Within PBE, Hf$_{2}$GeTiO$_{8}$ (P$\bar{4}$2m) (at the lattice parameters of Hf$_{2}$ZrTiO$_{8}$) is found to have a mean NN distance of 1.933 Å and an average distance from the Ge site to its 8 nearest neighbors of 2.237 Å.
Within PBE, In3Ga2Sb2As3 (R3m) is found to have a formation energy from the elements of -0.18 eV/atom.
ordered Cd$_{0.25}$Zn$_{0.75}$Te (P3m1) was studied in PBEsol, where its atomic volume equals 29.5 Å^3/atom.
Within PBEsol, Ga3PO7 (R3m) is found to have a formation energy from the elements of -2.06 eV/atom.
Within r2SCAN, WNbC (P3m1) is found to have a formation energy from the elements of -0.36 eV/atom.
Within revTPSS, FeCoNi (P2/m) (+1.6% uniaxial strain along [001]) is found to have a computed band gap of 0.00 eV.
cerium(III) vanadate (I4$_{1}$/amd) (+1.6% (100) biaxial strain, out-of-plane dimension fixed) was studied in PBE, where its magnetization M equals 0.17 μB/atom.
Within SevenNet-0 (machine-learned potential), MgCd$_{2}$ZnS$_{4}$ (Pmmm) (at p = 9 GPa) is found to have an atomic volume of 17.5 Å^3/atom.
Co$_{2}$PAs$_{2}$Cl (P2$_{1}$) (shear strain of +3.6% between the [001] and [010] directions) was studied in PBEsol, where its strain energy per atom equals 3.960 meV per atom and its τ equals 2.389 GPa.
Within SevenNet-0 (machine-learned potential), Nb$_{2}$CN (R$\bar{3}$m) is found to have a relative energy E$_{rel}$ (reference: P4/mmm ordering) of -7.257 meV per atom.
Within PBE, KFeHf2O6 (Amm2) is found to have a computed band gap of 0.53 eV.
Within PBEsol, Al$_{3}$Ta$_{3}$N$_{8}$ (Pm) is found to have an orientationally averaged effective hole mass (harmonic average) of 2.842 m_0.
orthorhombic zinc germanium dinitride (+3% isotropic strain within the (001) plane) was studied in PET-OMAD-S (machine-learned potential), where its strain energy per atom equals 23.16 meV per atom and its direction-averaged in-plane stress σ$_{ip}$ (positive for tension) equals 10.37 GPa.
Within r2SCAN, ZrTi3Si2Ge2 (Pmm2) is found to have a computed band gap of 0.00 eV.
Within PBE, Pb2Cd2Se2TeS (P4/mmm) is found to have an atomic volume of 27.7 Å^3/atom.
Within MACE-MPA-0 (machine-learned potential), ordered SnSe$_{0.25}$S$_{0.75}$ (Pm$\bar{3}$m) is found to have an atomic volume of 25.9 Å^3/atom.
Within SevenNet-l3i5+D3(BJ) (machine-learned potential), gray arsenic (R$\bar{3}$m) (uniaxial [1$\bar{1}$00] strain of +2.4%, laterally clamped) is found to have a strain energy per atom of 4.108 meV per atom and a longitudinal stress in uniaxial tension (+) or compression (−) of 2.531 GPa.
Within PBE+D3, Zn$_{2}$NCl (R3m) (-1% isotropic strain within the (0001) plane) is found to have an atomic volume of 16.7 Å^3/atom.
NaBe4VO7 (P63mc) was studied in PBE+U, where its magnetization M equals 0.00 μB/atom.
ordered Cd$_{0.8}$Hg$_{0.2}$Te (Cm) was studied in Stillinger-Weber (force field), where its B$_{0}$ equals 43 GPa.
Within MS2, Ge$_{7}$Sn$_{5}$ (R3) is found to have a computed band gap of 0.00 eV.
AuAgPd$_{2}$In$_{2}$ (P$\bar{6}$m2) was studied in PBE, where its formation energy from the elements equals -0.25 eV/atom.
In$_{3}$GaAl$_{4}$O$_{12}$ (R3) (at p = 20 GPa) was studied in PBEsol, where its conduction-band effective mass equals 0.34 m_0.
MgBe$_{3}$O$_{4}$ (P3m1) was studied in PBE, where its Voigt–Reuss–Hill shear modulus equals 78.96 GPa, its E$_{Hill}$ equals 205.1 GPa, its C$_{11}$ equals 294.2 GPa, its C$_{12}$ equals 101.7 GPa and its C$_{13}$ equals 88.03 GPa.
ordered CdSe$_{0.4}$Te$_{0.6}$ (Cm) was studied in r2SCAN0, where its computed band gap equals 2.13 eV. When CdSe0.4Te0.6 (alloy) is measured, the band gap is 1.32 eV (minimum of gap versus composition).
Within r2SCAN+rVV10, ordered Hf$_{0.25}$Zr$_{0.75}$O$_{2}$ (P$\bar{4}$m2) (shear strain of +6.75% between the [001] and [110] directions) is found to have a computed direct gap E$_{g}$,dir of 4.736 eV.
Within PBE, rock-salt CdS (Fm-3m) is found to have an atomic volume of 20.6 Å^3/atom. Experimentally, CdS (F-43m) has a volume of 24.81 Å³/atom (diffraction).
Lu$_{2}$CrMn$_{3}$ (Cmcm) was studied in PBE, where its magnetization M equals 0.00 μB/atom.
Hf3NbO8 (I-42m) (-1% uniaxial strain along [001]) was studied in PBEsol, where its atomic volume equals 10.7 Å^3/atom.
Ga$_{2}$AlBN$_{4}$ (Pmm2) was studied in r2SCAN+D4, where its conduction-band effective mass equals 0.30 m_0.
Within PBEsol, ordered NbAs$_{0.5}$P$_{0.5}$ (Pc) (uniaxial [001] strain of +0.75%) is found to have a strain energy per atom of 0.644 meV per atom and a longitudinal stress in uniaxial tension (+) or compression (−) of 1.668 GPa.
Within optB88-vdW, C15 TiCo$_{2}$ (Fd$\bar{3}$m) (uniaxial [001] strain of +3%, laterally clamped) (remark: doubtful: it includes the strain energy of another functional's geometry) is found to have a strain energy per atom of -0.023 meV per atom.